r2SCAN run on Ga2Mo3O12 (Pbcn), neutral O vacancy finished: change of the net moment by a vacancy = 0.00 μB
HSE06, as a correction to r²SCAN+rVV10 run on triclinic V5PtF24 (P-1), (001) face finished: ionisation energy by HSE06 = 9.87 eV, electron affinity by HSE06 at the most stable face = 6.81 eV
r²SCAN+U run on orthorhombic VTiO4 (C2221) finished: net moment = 0.17 μB per atom
r2SCAN run on rhombohedral Al4Co2Mn (R-3m) finished: shear modulus = 91 GPa, Young's modulus = 226 GPa
r2SCAN run on orthorhombic ScLa5 (Cmcm), (001) face (remark: on the La2Sc side of (001), C next to La and Sc, H to Sc) finished: barrier to splitting gaseous CH4 in r2SCAN = 0.67 eV, transition-state energy for splitting CH4 in r2SCAN = 0.67 eV
HSE06 run on Ba5Ru9O28 (P1) finished: calculated least direct gap = 1.90 eV
r²SCAN+rVV10 run on rhombohedral Bi7Se11 (R-3m) finished: bulk modulus = 32 GPa
r²SCAN+rVV10 run on orthorhombic Al5As3Se3 (Pmc21) finished: energy of formation = -0.77 eV per atom
r2SCAN run on Zr3O2 (P-3m1) finished: net moment = 0.00 μB per atom
HSE06 run on inverse spinel Fe2CuO4 (Imma) finished: calculated band gap = 2.54 eV
r2SCAN run on orthorhombic MnB4 (Pnnm) finished: energy of formation = -0.23 eV per atom
DD-r²SCANH run on cubic AlLiC (F-43m) finished: calculated band gap = 1.94 eV
r²SCANh run on triclinic PbBi3Ge5O18As (P1) finished: volume = 15.2 Å³ per atom
r2SCAN run on monoclinic Y4Ca3S8 (C2/m) finished: net moment = 0.00 μB per atom
r2SCAN run on tetragonal Mg3La2Si3O12 (I41/acd) finished: volume = 11.5 Å³ per atom
r2SCAN run on tetragonal TlV15S2 (I4/mmm) finished: density = 6.47 g/cm³, cohesive energy = 4.56 eV/atom, states at Fermi level = 1.031 per eV per atom
r2SCAN run on monoclinic CoLaO3 (P21/m) finished: largest atomic moment = 0.98 μB, magnetisation = 0.00 T [experiment: CoLaO3 (phase not stated): saturation moment per atom = 0.12 μB (10 K, tensile-strained epitaxial film on LSAT(110), magnetization curve)]
r²SCAN+U run on hexagonal RhCuO2 (P63/mmc) finished: shear modulus = 46 GPa, Young's modulus = 127 GPa
r2SCAN run on hexagonal Mo4V2N7 (P63/mcm) finished: density = 7.53 g/cm³, energy above competing phases = 105 meV/atom, cohesive energy = 5.74 eV/atom, states at Fermi level = 0.18 per eV per atom
r2SCAN run on NaTa11B4Bi2 (Pmm2) finished: bulk modulus = 126 GPa
r²SCAN+rVV10 run on tetragonal CdMgGeTe4 (I-4) finished: energy of formation = -0.43 eV per atom
r2SCAN run on tetragonal ZrBaN2 (P4/nmm) finished: volume = 18.3 Å³ per atom
r²SCAN+rVV10 run on tetragonal VO2F (P4/n), (110) face finished: surface energy = 0.16 J/m²
r2SCAN run on monoclinic TaYLaLiO6 (Pc) finished: volume = 12.4 Å³ per atom
r2SCAN run on monoclinic Si3N4 (C2/m) finished: volume = 12.1 Å³ per atom [experiment: Si3N4 (P63/m): volume = 10.39 Å³/atom (200 K, diffraction)]
r2SCAN run on orthorhombic RhRe (Pbcm) finished: volume = 14.1 Å³ per atom
r2SCAN run on orthorhombic CuNi5Nb2 (Pmm2) finished: volume = 12.2 Å³ per atom
r2SCAN run on monoclinic TaIrSr2O6 (P21/c), (10-1) face finished: ionization potential = 3.63 eV
r2SCAN run on triclinic Hf10BiCeO24 (P1), no spin finished: volume = 12.0 Å³ per atom
r2SCAN run on orthorhombic ReSrO4 (Ama2) (remark: the magnetic order is undecided) finished: largest atomic moment = 0.10 μB, magnetisation = 0.04 T, size of the spin polarisation at Fermi level = 71 %, lead of parallel spins over the best other order = 2 meV per magnetic atom
HSEsol run on triclinic Al6Mg9Na8SiP16 (P1) finished: net moment = 0.00 μB per atom
r2SCAN run on BaNiIr (Imma) finished: largest atomic moment = 0.33 μB, magnetisation = 0.06 T, size of the spin polarisation at Fermi level = 15 %, lead of parallel spins over the best other order = 8 meV per magnetic atom